DFT (PBEsol) run on TiTaC₂ in No. 166, (11-20) surface, 7.7 Å film finished: E_surf = 3.84 J/m2
DFT (PBE) run on wurtzite ZnSe in P63mc, (10-10) surface, 7.0 Å film finished: theoretical minimum direct band gap = 1.824 eV [measured: bulk ZnSe (wurtzite, P63mc): band gap 2.8 eV (0 K, direct)]
PET-MAD-S 1.6+D3(BJ) (machine-learned potential) run on In2AlGaS6 in R3 finished: formation energy per atom = -0.91 eV atom⁻¹
r2SCAN meta-GGA run on Ge-I finished: theoretical electronic band gap = 0.36 eV
PET-MAD-S 1.6 (machine-learned potential) run on CsCl in No. 221 finished: volume = 35.5 Å³/atom [measured: volume 34.84 Å³/atom (diffraction)]
PBE0@PBE run on wurtzite CdS, (11-20) surface, 4.2 Å film finished: theoretical electronic band gap = 3.98 eV [measured: bulk CdS (wurtzite, P63mc): band gap 2.5 eV (bulk)]
DFT-LDA run on SnPtS2Se2 in P-3m1, neutral S interstitial, 24-atom cell finished: electronic DOS in a window of about ±0.4 eV centered on the Fermi energy = 0.151 states/eV per atom
DFT (PBE) run on FePd in No. 166, (11-20) surface, 5.3 Å film finished: net spin moment = 1.64 μ_B/atom
rev-vdW-DF2 run on Bi₂SeTe₂ in No. 160, ultrathin sheet, 1 layer (remark: doubtful) finished: ionization potential = 6.06 eV
LDA (VWN) run on Sc₆AlInN₈ in No. 10 (remark: doubtful: it includes the strain energy of another functional's geometry) finished: E_mix (ref. Sc₃InN₄ and Sc₃AlN₄, both R-3m) = 17.51 meV per atom
PET-OMAD-S (machine-learned potential) run on MoP₂ in No. 12 finished: B_0 = 179 GPa [measured: MoP2 (Cmc21): bulk modulus 238 GPa (equation-of-state fit to compression data)]
WC run on antifluorite Mg2Ge in Fm-3m (remark: doubtful: the gap is so narrow that the bands may be crossed or inverted) finished: theoretical electronic band gap = 0.08 eV [measured: band gap 0.57 eV]
PBEsol0 run on SnSi₁₃ in No. 146, neutral v_{Si} (site 1 of 5), 42-atom cell finished: maximum spin magnetic moment on a single atom = 0.119 μ_B
DFT (PBEsol) run on Ti₃C₂Si in No. 194, Al_{Si}, 1 in 8 finished: electronic DOS in a window of about ±0.4 eV centered on the Fermi energy = 0.295 states/eV per atom
DFT (PBE) run on SnS₂ in No. 227, (001) surface, 10.6 Å film finished: conduction band minimum below the vacuum level = 5.10 eV [measured: SnS2 (2H polytype, hexagonal layered, P-3m1): electron affinity 4.16 eV (single crystal, (001) face, 300 K, IPES and XPS secondary electron cut-off)]
DFT (PBEsol) run on Al₅P₂As₃ in No. 8, neutral v_{Al} (site 2 of 5), 30-atom cell, from the pure elements finished: E_f = 4.38 eV